- ZnSnPAs (I212121): revPBE (remark: doubtful: it includes the strain energy of another functional's geometry) E_form -0.2 eV/atom
- LaAlTa2S8 (C2): DFT (PBEsol) (remark: doubtful: it includes the strain energy of another functional's geometry) E_form -1.1 eV/atom
- Ag2P2Te3S3 (Cm): DFT (PBE) E_form 0.0 eV/atom
- Cs6O2BrI (P4/mmm): DFT (PBEsol) (remark: doubtful: it includes the strain energy of another functional's geometry) E_form -1.3 eV/atom
- Mn2CoNi (Pmmm): DFT (PBE) E_form 0.0 eV/atom
- In2AsSb (P3m1): DFT (PBEsol) E_form -0.1 eV/atom
- Sc2In2AlN5 (R3m): DFT (PBE) E_form -0.8 eV/atom
- Ge4S2SeTe (Pm): r2SCAN+rVV10 E_form -0.2 eV/atom
- BeSiN2 (P-6m2): DFT (PBEsol) (remark: doubtful) E_form -0.3 eV/atom
- NbTa (Cmmm): DFT (PBEsol) E_form 0.0 eV/atom
- Hg3CdS2Te2 (P4/mmm): PET-MAD-S 1.6 (machine-learned potential) E_form -0.1 eV/atom
- Ba3Zr2Te7 (I4/mmm): DFT-LDA (remark: doubtful: it includes the strain energy of another functional's geometry) E_form -1.2 eV/atom
- TiNi6Al (P4/mmm): DFT (PBEsol) (remark: doubtful: it includes the strain energy of another functional's geometry) E_form -0.5 eV/atom
- CuSbSe2 (Immm): PBE+D3(BJ) E_form 0.1 eV/atom; vs expt.: CuSbSe2 (Pnma): formation enthalpy = -98.5 kJ/mol (298 K, EMF)
- LuPtSn2 (P4/mmm): vdW-DF-cx (remark: doubtful: it includes the strain energy of another functional's geometry) E_form -0.6 eV/atom
- YScN2 (Cm): DFT (PBE) (remark: doubtful: it includes the strain energy of another functional's geometry) E_form -1.7 eV/atom
- SrRu2ZrO6 (Fm-3m): SevenNet-0 (machine-learned potential) E_form -1.4 eV/atom
- ScHf3Al12 (P4mm): SevenNet-l3i5 (machine-learned potential) E_form -0.4 eV/atom
- Ba3Fe2O5S (P4/mmm): r2SCAN+rVV10 (remark: doubtful: it includes the strain energy of another functional's geometry) E_form -2.3 eV/atom
- RuMnPtNi (Pmmm): vdW-DF-cx E_form -0.1 eV/atom
- Mn2FeNbO6 (R3): PW91 (remark: not the ground state; doubtful: it includes the strain energy of another functional's geometry) E_form -1.8 eV/atom
- KTaO3 (Pnma): r2SCAN+rVV10 (remark: doubtful: it includes the strain energy of another functional's geometry) E_form -2.7 eV/atom; vs expt.: KTaO3 (perovskite, Pm-3m): formation enthalpy = -1408 kJ/mol (powder, calorimetry)
- Hf2TiC3 (I4/mmm): DFT (PBE) E_form -0.9 eV/atom
- CaFCl (P4/nmm): SevenNet-l3i5 (machine-learned potential) E_form -3.2 eV/atom